Simulation summary

compound & space group & system & experimental value & theory & remark & result \\
\hline
Ti$_{2}$WSi$_{6}$(001) surface & C2/m & film thickness 9.1 Å & - & DFT-PBEsol & - & work function φ 4.94 eV \\
MgO & - & slab cut parallel to the (001) plane, thickness ≈ 8 Å, Zn substituted for the outermost Mg & - & DFT-PBE & - & ionisation energy 4.93 eV \\
FeTeS & Pmn2$_{1}$ & - & - & DFT-PBEsol & - & V/N 16.6 Å3/atom \\
MgSnAs$_{2}$(11-20) surface & R3m & film thickness 4.3 Å & - & MACE-MPA-0 (machine-learned potential) & - & surface formation energy 0.42 J m-2 \\
ScZrGa$_{2}$Ge$_{2}$(010) surface & Amm2 & film thickness 3.9 Å & - & DFT-PBEsol & doubtful & electronic DOS in a window of about ±0.2 eV centered on the Fermi energy 0.625 states/eV per atom \\
SnSSe & P63mc & As substituting for Se, under +0.75% of biaxial strain in the (0001) plane (on the ordered crystal's own axes), 1 in 8 & - & PBE+D3(BJ) & - & lattice constant a 3.779 angstrom; c lattice constant 11.87 angstrom; mean dopant–neighbour distance over the 3 closest atoms 2.756 angstrom; change in average atomic volume 0.241 % \\
t-HfO$_{2}$ & - & substitutional Y impurity at the Hf site, +0.75% (001) epitaxial strain, dopant fraction 1/8 & - & DFT-PBE & doubtful & energy of substitution 2.30 eV \\
TiNbGe$_{2}$Si$_{2}$ & C2 & - & - & DFT-PBE & doubtful: it includes the strain energy of another functional's geometry & formation energy per atom -0.44 eV atom⁻¹ \\
Na$_{4}$TaNb$_{3}$O$_{12}$ & Im-3m & - & - & DFT (LDA) & - & formation energy per atom -2.84 eV atom⁻¹ \\
Zr$_{2}$CSn MAX phase & - & substitutional Sc impurity at the Zr site, 6.25% Sc-doped & - & DFT-PBEsol & - & electronic DOS in a window of about ±0.4 eV centered on the Fermi energy 0.372 states/eV per atom \\
MgTa2O6 & P42/mnm & (001) surface, 4.6 Å film & bulk MgTa2O6 (P42/mnm): band gap = 4.28 eV (absorption edge in optical transmission) & HSE06@PBE & - & calculated energy gap 3.66 eV \\
ZrTaNbN$_{3}$ & Cm & - & - & DFT-PBE & - & electronic DOS in a window of about ±0.4 eV centered on the Fermi energy 0.328 states/eV per atom \\
MgZnAl4S8 & I-4m2 & Pb substituting for Al, 1 in 8 & - & PBE+D3(BJ) & - & calculated maximum gap around the Fermi energy 0.570 eV; calculated energy gap between occupied and unoccupied states 0.000 eV \\
Pb$_{4}$SnSe$_{5}$(110) surface & I4/mmm & film thickness 6.1 Å & - & DFT-PBEsol & - & mean nearest-neighbour distance 2.797 angstrom; film thickness t from the outermost nuclear positions 2.914 angstrom; minimum interatomic distance 2.717 angstrom \\
cubic BaTiO$_{3}$ & - & - & BaTiO3 (P4mm): formation enthalpy = -1659.8 kJ/mol, or -3.4405 eV/atom (298 K) & DFT-r2SCAN & - & formation energy per atom -3.43 eV atom⁻¹ \\
PdNiGeSi(010) surface & P2$_{1}$/m & film thickness 5.1 Å & - & DFT-PBEsol & - & surface formation energy 1.54 J m-2 \\
K$_{2}$TaNbO$_{6}$ & P4/mmm & substitutional Zr impurity at the Ta site, 1-in-4 replacement & - & DFT-PBEsol & - & lattice constant a 4.009 angstrom; c lattice constant 8.021 angstrom; mean dopant–neighbour distance over the 6 closest atoms 2.076 angstrom; change in average atomic volume 1.762 % \\
HfZr2TiSi4 & Pm & Mn substituting for Zr (site 1 of 2), 1 in 8 & - & MACE-MPA-0 (machine-learned potential) & - & energy of substitution 2.06 eV \\
W$_{4}$Te$_{3}$S$_{5}$ & - & 2D form & - & PET-OMAD-S (machine-learned potential) & - & formation energy per atom -0.50 eV atom⁻¹ \\
TlInS$_{2}$-II & - & neutral Tl monovacancy, supercell size: 28 atoms, reference: pure elements & - & SevenNet-0 (machine-learned potential) & - & ΔE$_{f}$ 0.66 eV \\
theta-Al$_{2}$O$_{3}$ & - & neutral O monovacancy (site 2 of 3), calculated in a cell of 30 atoms & undoped Al2O3 (θ, C2/m): band gap = 7.4 eV & DFT-PBE & - & calculated maximum gap around the Fermi energy 3.532 eV; calculated energy gap between occupied and unoccupied states 3.532 eV \\
Td-WSe$_{2}$ & Pmn2$_{1}$ & 2D form, 1 ML & - & PET-OMat-S+D3(BJ) (machine-learned potential) & - & formation energy per atom -0.34 eV atom⁻¹ \\
SnGeO$_{2}$ & P4/nmm & substitutional F impurity at the O site (next to 4 Ge), 1-in-16 replacement & - & SevenNet-0 (machine-learned potential) & doubtful: it includes the strain energy of another functional's geometry & energy of substitution -0.27 eV \\
CsMn$_{2}$P$_{2}$(101) surface & I4/mmm & film thickness 10.9 Å & - & DFT (LDA) & - & work function φ 3.82 eV \\